Computed values

* orthorhombic CaTiO3 [Pnma], +1% uniaxial strain along [001]: WC atomic volume 11.1 Å³/atom [lab value: unstrained CaTiO3 (Pnma): volume = 11.18 Å³/atom (298 K, diffraction)]